We ran PET-OMat-S (machine-learned potential) on Zr4SnC2Sb in P-6m2 and found that its mean atomic volume is 18.1 Å^3/atom.

When Mg2Pd2Ag3Au9 in C2 is calculated with EAM (force field), the mean atomic volume is 17.0 Å^3/atom.

We ran DFT-r2SCAN on SnN2 in Pa-3, no. 205 and found that its mean atomic volume is 11.0 Å^3/atom.

When LuS2 in P21/c is calculated with DFT-PBEsol, the mean atomic volume is 18.4 Å^3/atom.

We ran DFT-r2SCAN on Cu2HfSeS2 in P21/m and found that its mean atomic volume is 20.2 Å^3/atom.

When CaMgSc2Zn4 in R-3m, no. 166 is calculated with DFT-PBEsol, the mean atomic volume is 18.8 Å^3/atom.

We ran DFT-PBEsol on HfZr2TiN4 in P-6m2, no. 187 and found that its mean atomic volume is 11.1 Å^3/atom.

We ran DFT-r2SCAN on LaY3Ni14 in R3m, no. 160 and found that its mean atomic volume is 14.0 Å^3/atom.

Experiment gives PaCl4 (I41/amd) a volume of 26.25 Å³/atom (diffraction). We ran MACE-MPA-0 (machine-learned potential) on PaCl4 in I41/amd, no. 141 and found that its mean atomic volume is 27.7 Å^3/atom.

We ran vdW-DF2 on Hf5ZrSn2Ge in Amm2, no. 38 and found that its mean atomic volume is 22.7 Å^3/atom.

When Ni3Au2In2 in R-3m is calculated with MACE-MPA-0 (machine-learned potential), the mean atomic volume is 16.3 Å^3/atom.

We ran DFT-r2SCAN on YScSe2 in R3m, no. 160 and found that its mean atomic volume is 22.3 Å^3/atom.

In experiments on Mg3Tb (Fm-3m), the volume is 24.27 Å³/atom (diffraction). We ran MACE-MPA-0 (machine-learned potential) on Mg3Tb in Fm-3m and found that its mean atomic volume is 24.5 Å^3/atom.

We ran MACE-MPA-0 (machine-learned potential) on Ag7AuGa2Sb in Cm, no. 8 and found that its mean atomic volume is 18.5 Å^3/atom.

We ran DFT-r2SCAN on Nb2TaMo6 in C2/m, no. 12 and found that its mean atomic volume is 16.3 Å^3/atom.

When Sc4GaC2Sb in P-6m2, no. 187 is calculated with DFT-r2SCAN, the mean atomic volume is 17.6 Å^3/atom.

When HfTi3P5 in Cm, no. 8 is calculated with DFT-r2SCAN, the mean atomic volume is 17.5 Å^3/atom.

When AlPtPd2 in C2/m is calculated with DFT-PBEsol, the mean atomic volume is 14.3 Å^3/atom.

We ran DFT-r2SCAN on Sr2CaAg3 in P-3m1, no. 164 and found that its mean atomic volume is 28.1 Å^3/atom.

When Sc4CS3 in I4/mmm, no. 139 is calculated with PET-OMat-S (machine-learned potential), the mean atomic volume is 16.7 Å^3/atom.

When Cd4S3Se in Pmmm, no. 47 is calculated with MACE-MPA-0 (machine-learned potential), the mean atomic volume is 21.6 Å^3/atom.

When Zr2TiPdNi3P4 in Pm, no. 6 is calculated with SevenNet-l3i5 (machine-learned potential), the mean atomic volume is 14.8 Å^3/atom.

When ScZrTaO6 in P42nm, no. 102 is calculated with SevenNet-l3i5 (machine-learned potential), the mean atomic volume is 12.5 Å^3/atom.

We ran r2SCAN+D4 on Te2Se in P63mc, no. 186 and found that its mean atomic volume is 30.6 Å^3/atom.

When In6Al3GaP10 in C2 is calculated with DFT-PBEsol (remark: doubtful: it relaxed to a cell whose proportions differ from the given one's by over 8%), the mean atomic volume is 23.3 Å^3/atom.

When MnFe3Co in Cm, no. 8 is calculated with DFT-PBEsol, the mean atomic volume is 10.8 Å^3/atom.

We ran r2SCAN+SOC on PtPd6Au2 in C2/m, no. 12 and found that its mean atomic volume is 15.5 Å^3/atom.

When Ni7Cu3 in C2/m, no. 12 is calculated with DFT-PBEsol, the mean atomic volume is 10.6 Å^3/atom.

When KLiAg2I4 in I222, no. 23 is calculated with r2SCAN+rVV10, the mean atomic volume is 34.0 Å^3/atom.

We ran MACE-MPA-0 (machine-learned potential) on NaLi3NpO5 in Cm, no. 8 and found that its mean atomic volume is 11.3 Å^3/atom.

When Sc6NiGa5 in Cmmm is calculated with DFT-PBEsol, the mean atomic volume is 17.7 Å^3/atom.

When CsRbCdNiF6 in F-43m, no. 216 is calculated with B1WC (remark: not the ground state), the mean atomic volume is 15.4 Å^3/atom.